First-principles data

| Compound | Symmetry | Case | Theory | Remark | Result | experiment |
|---|---|---|---|---|---|---|
| rocksalt InAs | - | +1% biaxial strain in the (001) plane | HSE | - | lowest optical-branch frequency at the BZ center (negative for an imaginary mode) 94.99 cm^-1 | - |
| monoclinic Na2AuCoO4 | No. 8 | -0.75% biaxial strain in the (100) plane | r²SCAN | - | volume per atom 14 Å3/atom | - |
| trigonal TaPt2SSe5 | No. 156 | at 2 GPa | rVV10 | without LO-TO splitting | highest-frequency Γ mode without LO–TO splitting 305 cm^-1 | - |
| tetragonal ordered Hf1.5Ti0.5Rh | No. 99 | -0.75% biaxial strain in the (001) plane | SCAN | - | density of states within about 0.2 eV of the Fermi energy 0.594 states/eV per atom; strain energy 1.075 meV atom⁻¹; mean in-plane normal stress in the tension-positive convention -1.689 GPa | - |
| orthorhombic GaAl2As3 | No. 44 | at 3 GPa | r²SCAN | - | d_max from Al to its first coordination shell 2.427 Å; volume change -3.631 % | - |
| BaTiO3 | Amm2 | - | r²SCAN | - | unit-cell parameter a 3.963 Å; cell length b 5.716 Å; length of lattice vector c 5.748 Å; crystal density 5.947 g/cm3; mean nearest-neighbour distance 2.064 Å; smallest first-neighbour distance of barium 2.770 Å | a = 3.99, b = 5.669, c = 5.682 Å (diffraction, on the paper's own axes); BaTiO3 (P4mm): density 6.02 g/cm³ (300 K) |
| tetragonal ordered CuBr0.5I0.5 | No. 101 | - | rVV10 | - | CBM effective mass 0.44 m_0 | - |
| tetragonal TiNi2Si2 | No. 139 | - | HSE | without LO-TO splitting | highest-frequency Γ mode without LO–TO splitting 559 cm^-1 | - |
| cubic Sr3GeO5 | No. 215 | at 20 GPa | GGA-PBEsol | without LO-TO splitting | highest-frequency Γ mode without LO–TO splitting 843 cm^-1 | - |
| Cd2SeTe | P3m1 | - | r²SCAN | without LO-TO splitting | highest-frequency Γ mode without LO–TO splitting 191 cm^-1 | - |
| trigonal Ga2AlPSb2 | No. 156 | -1% biaxial strain in the (10-10) plane | WC | - | density of states within about 0.2 eV of the Fermi energy 0.043 states/eV per atom | - |
| orthorhombic TlSbS3 | No. 36 | - | vdW-DF3-opt2 | - | E_f -0.3 eV/atom | - |
| orthorhombic SeO3 | No. 52 | - | optB88-vdW | - | theoretical minimum vertical band gap 1.068 eV | - |
| orthorhombic In2Al2NP3 | No. 38 | - | GFN1-xTB (tight binding) | - | lowest optical-branch frequency at the BZ center (negative for an imaginary mode) 20.81 cm^-1 | - |
| orthorhombic ordered Sr0.5Ca0.5TiO3 | No. 44 | - | HSE | without LO-TO splitting | highest-frequency Γ mode without LO–TO splitting 850 cm^-1 | - |
| tetragonal ordered CuAl0.75Ga0.25Ge | No. 107 | - | PET-OMat-S (machine-learned potential) | - | lowest optical-branch frequency at the BZ center (negative for an imaginary mode) 27.88 cm^-1 | - |